Calculated properties

Crystal; Space group; expt.; Functional; Result
cubic IrGe; P2_13, No. 198; -; DFT (r2SCAN); D(E) averaged from about 0.2 eV below to about 0.2 eV above EF 0.167 states/eV per atom
Sr2NBr; R3m; Sr2NBr (R-3m): volume = 24.37 Å³/atom (diffraction); DFT (r2SCAN); mean atomic volume 24.6 Å³ per atom